Calculated properties

When Ti5Si3 (Mn5Si3 type, P63/mcm) is measured, the Young's modulus is 225 GPa. When Ti5Si3 (P63/mcm) is measured, the shear modulus is 96 GPa (single crystal, Hill average of elastic constants measured by resonance).
Q: What does PBEsol give for Ti5Si3 [I4/mcm]?
A: The shear modulus is 80 GPa and the tensile modulus is 204 GPa.